MgCd3 in Pmmn / PBEsol / volume 21 Å³ per atom [expt.: MgCd3 (P63/mmc): volume = 21.22 Å³/atom (diffraction)]
tetragonal MnPd₂PtNi₄ in P4/mmm, no. 123 / PBEsol / volume 12 Å³ per atom
hexagonal Ir₆Ge₂Si in P6̄2m, no. 189 / PET-OMat-S (machine-learned potential) / volume 14 Å³ per atom
tetragonal Sb₂GeTe₄ in I4̄m2, no. 119 / r2SCAN / volume 32 Å³ per atom
stannite Cu₂HgSnSe₄ in I4̄2m, no. 121, (001) plane strained biaxially by -1% / PET-OMat-S (machine-learned potential) / volume 25 Å³ per atom [expt.: unstrained Cu2HgSnSe4 (I-42m): volume = 24.25 Å³/atom (diffraction)]
RuB in P-6m2, +0.8% uniaxial strain along [11-20] / optB88-vdW / volume 10 Å³ per atom
PF3 in Ama2 / optB88-vdW / volume 17 Å³ per atom
tetragonal Ta₄VWMn₂ in P4/mmm, no. 123, (001) plane strained biaxially by +3% / PBEsol / volume 16 Å³ per atom
tetragonal CaPdCuGa₂ in I4̄m2, no. 119, pressure: 5 GPa / r2SCAN / volume 17 Å³ per atom
rhombohedral TiV₂CrC₄ in R3m, no. 160, (0001) plane strained biaxially by -0.75% / PET-OMat-S (machine-learned potential) / volume 9 Å³ per atom
Ni2Ge3Si in Aem2 / PET-OMat-S (machine-learned potential) / volume 15 Å³ per atom
Co4AgNi in P-6m2 / PBEsol / volume 12 Å³ per atom
V7Rh in I4/mmm, -2% biaxial strain in the (001) plane / MACE-MPA-0 (machine-learned potential) / volume 13 Å³ per atom
ZrNb2Al4 in I4/mmm / r2SCAN / volume 18 Å³ per atom
SnGe2C3Si2 in P1, -2.4% biaxial strain in the (001) plane / PBEsol / volume 14 Å³ per atom
Sb2S2Te in I4/mmm / r²SCAN-L / volume 26 Å³ per atom
hexagonal Hf₅Ge₃ in P6₃/mcm, no. 193, (0001) plane strained biaxially by -0.5% / PET-OMat-S (machine-learned potential) / volume 19 Å³ per atom
Sc4SnAsTe2 in P2/m / r²SCAN+rVV10 / volume 24 Å³ per atom
tetragonal SrY₂H₈ in P4/mmm, no. 123 / mBEEF / volume 15 Å³ per atom
trigonal ScHf₃C₂Se₂ in P3m1, no. 156 / MACE-MPA-0 (machine-learned potential) / volume 16 Å³ per atom
tetragonal ZnGaAlO₄ in I4̄, no. 82 / PBEsol / volume 12 Å³ per atom
triclinic C₁₈H₄F₄N₄S₄ in P1̄, no. 2 / r²SCAN+rVV10 / volume 12 Å³ per atom [expt.: volume = 12.15 Å³/atom (93 K, diffraction)]
orthorhombic Ba₂CuP₂ in Cmc2₁, no. 36 / PBEsol / volume 28 Å³ per atom
orthorhombic NiAg in Pmma, no. 51 / r2SCAN (remark: doubtful) / volume 14 Å³ per atom